First-principles data

* marcasite-type ruthenium diantimonide (Pnnm): LDA volume 21.1 Å^3/atom [measured: volume 21.05 Å³/atom (diffraction)]
* NdIr3B2 (P6/mmm), under uniaxial strain of +1.2% in the [11-20] direction: MACE-MPA-0 (machine-learned potential) volume 13.9 Å^3/atom
* Cd2HfSnO6 (R3): MACE-MPA-0 (machine-learned potential) volume 13.5 Å^3/atom
* Ge3Si3N8 (Imm2), +2% biaxial strain in the (001) plane: PBEsol volume 9.3 Å^3/atom
* ZrTaNb2N4 (P3m1), under biaxial strain of +1.2% in the (0001) plane: LDA volume 10.8 Å^3/atom
* Pb3ZrTi2O9 (Pmm2), under biaxial strain of +2% in the (001) plane: r2SCAN volume 13.7 Å^3/atom
* normal spinel magnesium orthostannate (Fd-3m): PET-OMat-S (machine-learned potential) volume 11.6 Å^3/atom
* RuCo2NiSi8 (R3m), under biaxial strain of +1.5% in the (0001) plane: PBE volume 13.7 Å^3/atom
* cadmium indium telluride (C2): r2SCAN volume 36.4 Å^3/atom [measured: CdIn2Te4 (I-4): volume 34.10 Å³/atom (diffraction)]
* HgCd7S6Te2 (P3m1), +2% biaxial strain in the (0001) plane: Stillinger-Weber (force field) volume 27.6 Å^3/atom
* dicobalt silicide (P6_3/mmc): PBEsol volume 10.4 Å^3/atom [measured: Co2Si (Pnma): volume 10.89 Å³/atom (diffraction)]
* WAg (Pmma): EAM (force field) volume 17.4 Å^3/atom
* GeSnC2 (R3m): RPBE volume 15.4 Å^3/atom
* BaSrScNbO6 (P4/nmm): PBE volume 14.0 Å^3/atom
* platinum(IV) sulfide (Pnnm): revPBE volume 18.6 Å^3/atom [measured: PtS2 (P-3m1): volume 18.26 Å³/atom (diffraction)]
* Al2TaNbO8 (C2): r2SCAN volume 9.4 Å^3/atom
* Ag2AuI3 (P-3m1): PET-OMat-S (machine-learned potential) volume 28.5 Å^3/atom
* LaMnAu2 (P4/mmm), under biaxial strain of +1% in the (001) plane: PBEsol volume 20.3 Å^3/atom
* Cd2MgS2Se (Imm2): PBE volume 26.1 Å^3/atom
* Ti2InN (P63/mmc): r2SCAN volume 14.3 Å^3/atom
* CaGa2SnO6 (R-3), at a pressure of 3 GPa: PBEsol volume 12.6 Å^3/atom
* Pb7GeO8 (Cm), under biaxial strain of -2% in the (001) plane: rev-vdW-DF2 volume 18.2 Å^3/atom
* Nb5N6 (P63/mcm), +1.5% biaxial strain in the (0001) plane: PBEsol volume 11.1 Å^3/atom [measured: unstrained Nb5N6 (P63/mcm): volume 11.02 Å³/atom (diffraction)]
* stishovite (SiO2) (P42/mnm): LDA volume 7.7 Å^3/atom [measured: volume 7.75 Å³/atom (diffraction)]